ordered AlP<sub>0.6</sub>As<sub>0.4</sub> (R3m) was studied in PET-OMat-S (machine-learned potential), where its mean atomic volume equals 21.9 Å3/atom. Zr<sub>2</sub>Ti<sub>2</sub>AsSb (I4mm) was studied in WC, where its mean atomic volume equals 18.8 Å3/atom. Within r2SCAN, La3CuSnSe7 (P63) (-1.5% uniaxial strain along [11-20]) is found to have a mean atomic volume of 26.6 Å3/atom. Sb<sub>2</sub>S<sub>3</sub> (Fdd2) was studied in r2SCAN (remark: doubtful: it relaxed to a cell whose proportions differ from the given one's by over 8%), where its mean atomic volume equals 28.2 Å3/atom. Experiment gives Sb2S3 (Pnma) a volume of 24.38 Å³/atom (293 K, diffraction). MnZnO<sub>2</sub> (P-4m2) was studied in r2SCAN, where its mean atomic volume equals 12.5 Å3/atom. Within r2SCAN, Ge<sub>6</sub>SiC (P3m1) (biaxially strained by -0.75% in the (0001) plane) is found to have a mean atomic volume of 19.5 Å3/atom. Pt<sub>2</sub>AuZn (Pmm2) was studied in PBEsol, where its mean atomic volume equals 15.1 Å3/atom. Within MACE-MPA-0+D3(BJ) (machine-learned potential), Sr<sub>3</sub>ZnN<sub>2</sub>O (P4/mmm) is found to have a mean atomic volume of 18.0 Å3/atom.